monoclinic OsSbP (#14)
functional: r2SCAN meta-GGA
formation energy: -0.26 eV/atom

KBaVO4 (Pnma)
functional: r2SCAN meta-GGA
formation energy: -2.89 eV/atom

orthorhombic ScCoH3 (#63)
functional: r2SCAN meta-GGA
formation energy: -0.50 eV/atom

cubic TaO3 (#221)
functional: r2SCAN meta-GGA
formation energy: -2.40 eV/atom

rhombohedral BiCuSe2 (#166)
functional: r2SCAN meta-GGA
formation energy: -0.21 eV/atom
experiment: BiCuSe2 (phase not stated): formation enthalpy -0.2744 eV/atom (298 K, EMF)

orthorhombic NaTaO3 (#62)
functional: r2SCAN meta-GGA
formation energy: -2.90 eV/atom
experiment: formation enthalpy -1378 kJ/mol (orthorhombic perovskite, powder, 298 K, oxide melt solution calorimetry with thermochemical cycle)

hexagonal TaCo2P3 (#187)
functional: r2SCAN meta-GGA
formation energy: -0.62 eV/atom

cubic KTlO (#216)
functional: r2SCAN+rVV10
formation energy: -1.00 eV/atom